According to r2SCAN+D3(BJ), the (11-20) surface of CaRu2O6 (P-31m) (5.2 Å film) has a calculated E_gap of 0.29 eV.
At the PBEsol+DMFT level, the (110) RhMnZr2 surface (P4/mmm) (4.5-Å-thick slab) shows a calculated E_gap of 0.00 eV.
At the HISS+SOC level, a (110)-cut slab of MgSbSe2Br (slab thickness of about 11 Å, surface indexed in the ordered cell) shows a calculated E_gap of 2.46 eV.
According to HSE, Sn2In2AlPtSr3 (Amm2) has a calculated E_gap of 0.00 eV.
At the AM05 level, BaScCuTe3 (P21/m) shows a calculated E_gap of 0.22 eV.
At the HSE12s level, a 2D sheet of Al2Mg2Se5 (P-3m1) (2 layers thick) shows a calculated E_gap of 2.31 eV.
According to optB88-vdW, a (11-20)-cut slab of ordered Hf0.5Ti0.5Ni (roughly 8 angstroms thick, using the ordered phase's crystallographic axes, outermost nickel atoms replaced by platinum) has a calculated E_gap of 0.00 eV.
According to HSE, ordered In0.75Ga0.25P0.5Sb0.5 (Amm2) has a calculated E_gap of 0.25 eV.
According to HSE, a (100) film of CaAu2In2 (about 9 Å thick (on the ordered crystal's own axes)) has a calculated E_gap of 0.00 eV.
At the HSEsol level, the (100) surface of Zn2GaPN4 (I-4) (6.7 Å film) (remark: doubtful: the cell's symmetry or starting geometry may have kept it from a lower structure) shows a calculated E_gap of 1.20 eV.
According to r2SCAN+SOC, the (11-20) ordered ScTe0.5S0.5 surface (P63/mmc) (3.8-Å-thick slab) has a calculated E_gap of 0.00 eV.
According to PBEsol+DMFT, Fe6MgGe4 (R-3m) has a calculated E_gap of 0.00 eV.
According to HSE, Cs3PSeS2 (Cm) has a calculated E_gap of 3.19 eV.
At the HSE03 level, HfTiCrN3 (P3m1) (remark: not the ground state) shows a calculated E_gap of 0.00 eV.
At the HSE12s level, a (10-10)-cut slab of Sn2Ga3RhY3 (roughly 12 angstroms thick, using the ordered phase's crystallographic axes, outermost tin atoms replaced by lead) shows a calculated E_gap of 0.00 eV.
At the PBEsol+DMFT level, the (100) NiPdPtFe surface (I-4m2) (3.8-Å-thick slab) shows a calculated E_gap of 0.00 eV.
According to HSE, M'-type TaYO4 has a calculated E_gap of 5.71 eV. Experimentally, it has an optical gap of 5.1 eV (at an unstated temperature, from absorption and luminescence, on a powder).
At the GGA-PBEsol level, the (100) Al3ZnTi2 surface (Cmmm) (7.7-Å-thick slab) shows a calculated E_gap of 0.00 eV.
According to HISS, the (11-20) ordered Hg0.8Zn0.2Se0.4Te0.6 surface (R3m) (6.6-Å-thick slab) has a calculated E_gap of 1.80 eV.
According to HSE, the (11-20) SrBaNCl surface (R3m) (15.7-Å-thick slab) has a calculated E_gap of 1.74 eV.
At the HSEsol level, GaSrN (P4/nmm) shows a calculated E_gap of 0.00 eV.
At the vdW-DF-C09 level, Al4Ag2La3 (C2/m) shows a calculated E_gap of 0.00 eV.
According to AM05, RhLuLiSb (Imm2) has a calculated E_gap of 0.63 eV.
According to r2SCAN+SOC, the (110) BiSn4Te5 surface (I4/m) (7.0-Å-thick slab) has a calculated E_gap of 0.00 eV.